Computed values

Within DD-RSH-CAM with spin-orbit coupling, GaBaSiH [P-3m1] is found to have a calculated DD-RSH-CAM direct–fundamental gap difference Eg,dir − Eg of 0.00 eV.
Ta2O3Cl3 [P4/mmm] (start: HSE06) was studied in GW (G0W0@HSE06), where its calculated electronic band gap equals 3.0 eV.
Within r²SCAN0, Be4BO8P [R3] is found to have a net spin moment of 0.0 μB/atom.
Within r²SCAN+rVV10, BaCsCl3 [Pnma] is found to have an average volume per atom of 35 Å³/atom.
In the lab, NaCaPO4 (Pna21) shows a volume of 12.04 Å³/atom (diffraction). Within r²SCAN+rVV10, NaCaPO4 [P3m1] is found to have an average volume per atom of 13 Å³/atom.
lacunar spinel V4GaS8 [R3m] was studied in DFT-PBE, where its crystal density equals 3.86 g/cm³, its energy relative to the most stable decomposition products equals -2 meV atom⁻¹ and its E_coh per atom equals 4.67 eV atom⁻¹.
Within DFT-r2SCAN, Ni2Y3Ge3Si [Fdd2] is found to have a calculated electronic band gap of 0.0 eV.
When NiSrF6 (R-3m) is measured, the volume is 12.02 Å³/atom (diffraction). Within r²SCAN+U, NiSrF6 [R-3m] is found to have an average volume per atom of 12 Å³/atom.
EuSbO4 [P21/c] was studied in DFT-r2SCAN, where its crystal density equals 7.34 g/cm³, its energy relative to the most stable decomposition products equals 44 meV atom⁻¹ and its E_coh per atom equals 4.97 eV atom⁻¹.
Within DFT-r2SCAN, TaMnFe [Imma] is found to have a crystal density of 11.89 g/cm³, an E_coh per atom of 5.37 eV atom⁻¹ and a DOS(EF) of 0.51 per eV per atom.
FeMn4Sb4 [Imm2] was studied in DFT-r2SCAN, where its average volume per atom equals 20 Å³/atom.
Within DFT-r2SCAN, Sn4AuK5 [I-4] is found to have a ΔEf of -0.3 eV atom⁻¹.
FeBiSiO5 [C2/c] was studied in DFT-r2SCAN, where its average volume per atom equals 12 Å³/atom.
Ag3K3P2 [R-3m] was studied in DFT-HSE06, where its average volume per atom equals 27 Å³/atom.
Na2GeS3 [Cmc21] was studied in r²SCAN+rVV10, where its modulus of rigidity (G) equals 11 GPa and its Young's modulus E equals 29 GPa.
Within DFT-r2SCAN, CuDySb2 [P4/nmm] is found to have a −ΔE_rxn for O2 uptake of 9.51 eV per molecule and a gravimetric O2 uptake in the first step of 3.4 %.